- NaAgIn2Se4 (sodium silver indium selenide) [I-4], m/n superlattice, m = 1, n = 1: WC electron band mass 0.10 m_e
- Li2Mg2BiAs (lithium magnesium bismuth arsenide) [P21/m], m/n superlattice, m = 2, n = 2: DFT (LDA) electronic DOS in a window of about ±0.4 eV centered on the Fermi energy 0.134 states/eV per atom
- MoTe2 (molybdenum telluride), atomically thin sheet, two monolayers in the same orientation, tellurium above tellurium: DFT (LDA) electron affinity 4.04 eV
- SbSI [Pnma]: HSE06@PBE calculated band-gap energy 2.23 eV [experimental value: band gap = 1.89 eV (paraelectric orthorhombic Pnma, single crystal, 300 K, optical absorption spectroscopy)]
- RbNbO3 [P4mm]: DFT-PBEsol calculated band-gap energy 1.44 eV
- TaNbC2 (tantalum niobium carbide) [P-6m2]: DFT-PBE electronic DOS in a window of about ±0.4 eV centered on the Fermi energy 0.417 states/eV per atom
- Ga-Al-Bi compound GaAlBi2 [P3m1]: DFT-PBEsol electronic DOS in a window of about ±0.4 eV centered on the Fermi energy 0.085 states/eV per atom
- InGaSeTe, atomically thin sheet, two stacked monolayers, same orientation, selenium over hollow sites: HSE06@PBE calculated smallest valence-to-conduction band gap at the same k-point 0.766 eV
- Al2AsP [P3m1], m/n superlattice, m = 2, n = 2: DFT-PBE hole conductivity effective mass (directional harmonic mean) 0.338 m_e
- In3AlP4 [Amm2]: PBE+D3(BJ) calculated band-gap energy 0.93 eV [experimental value: In3AlP4 (alloy, P63mc): band gap = 2.05 eV (nanostructure, 300 K, cathodoluminescence)]
- ScInGa2O6 [R3], 2 + 2 superlattice: DFT-PBEsol ρ 6.053 g cm⁻³, average nearest-neighbor distance ⟨dNN⟩ 1.970 Å, cell length a 5.222 Å, c lattice constant 27.55 Å, mean bond length at the In site for 6-fold coordination 2.176 Å, mean bond length at the Sc site for 6-fold coordination 2.123 Å
- Co-Ag-Ir compound Co6AgIr [P-3m1], m/n superlattice, m = 2, n = 2: PET-OMat-S (machine-learned potential) enthalpy of formation 0.16 eV atom⁻¹